Calculated properties

| Crystal | Symmetry | Functional | Remark | Result | measured |
|---|---|---|---|---|---|
| wurtzite BeTe | P63mc | r2SCAN | - | theoretical Eg^dir 3.203 eV | BeTe (F-43m): smallest direct gap = 4.2 eV |
| willemite-II Si3N4 | - | vdW-DF-C09 | - | atomic volume 9.7 Å^3/atom | Si3N4 (P63/m): volume = 10.39 Å³/atom (150 K, diffraction) |
| trigonal CoAl | P3m1, trigonal | MACE-MPA-0 (machine-learned potential) | - | atomic volume 12.9 Å^3/atom | - |
| orthorhombic BaMgB8 | Pmn21, orthorhombic | RPBE | doubtful | density of states within about 0.4 eV of the Fermi energy 0.050 states/eV per atom | - |